Formula  Space group  Case  experiment  Method  Result
rhombohedral Co4Pd  R-3m, #166  double counting: fixed, bands: pbesol, kelvin: 600  -  PBEsol+DMFT at 600 K with a fixed double counting  minimum of the magnetic-ion character at the VBM and at the CBM (DMFT, 0 if gapless or if the gap is set by a wide band) 0.00 %
tetragonal FeAlSb  P4/nmm, #129  -  -  r2SCAN+rVV10  highest magnetic moment on any atom 2.20 Bohr magnetons; μ0M 0.00 T; Fermi-level spin polarization magnitude 0.00 %; ferromagnetic stabilization energy relative to the lowest competing magnetic order -71 meV per magnetic atom
rhombohedral Li2NbO3(01-12) surface  R-3c, #167  -  -  r2SCAN meta-GGA  surface energy γ 1.11 J/m²
rhombohedral NbMnC2  R-3m, #166  double counting: fixed, bands: pbesol, kelvin: 600  -  PBEsol+DMFT at 600 K with a fixed double counting, paramagnetic  paramagnetic DMFT band gap 0.0 eV; max. long-lived local moment mz (DMFT, PM phase) 1.70 Bohr magnetons; maximum instantaneous local moment along a single axis (DMFT) 2.39 Bohr magnetons
cubic lithium manganese oxide  P213, #198  -  LiMn2O4 (Fd-3m): Young's modulus = 86.67 GPa (polycrystal, commercial cathode particles)  r2SCAN+U  modulus of elasticity in shear 60 GPa; elastic modulus (E) 157 GPa
HfO2  Pca21  -  HfO2 (monoclinic, P21/c): smallest direct gap = 5.61 eV (powder, 300 K, diffuse reflectance)  HSE06 hybrid DFT  calculated Eg^dir 6.33 eV
triclinic Tl2Se2O7  P1, #1  -  -  r2SCAN meta-GGA  formation energy per atom -0.77 eV atom⁻¹
rhombohedral SrGePN3  R-3m, #166  -  -  r2SCAN meta-GGA  volume 15.4 Å^3/atom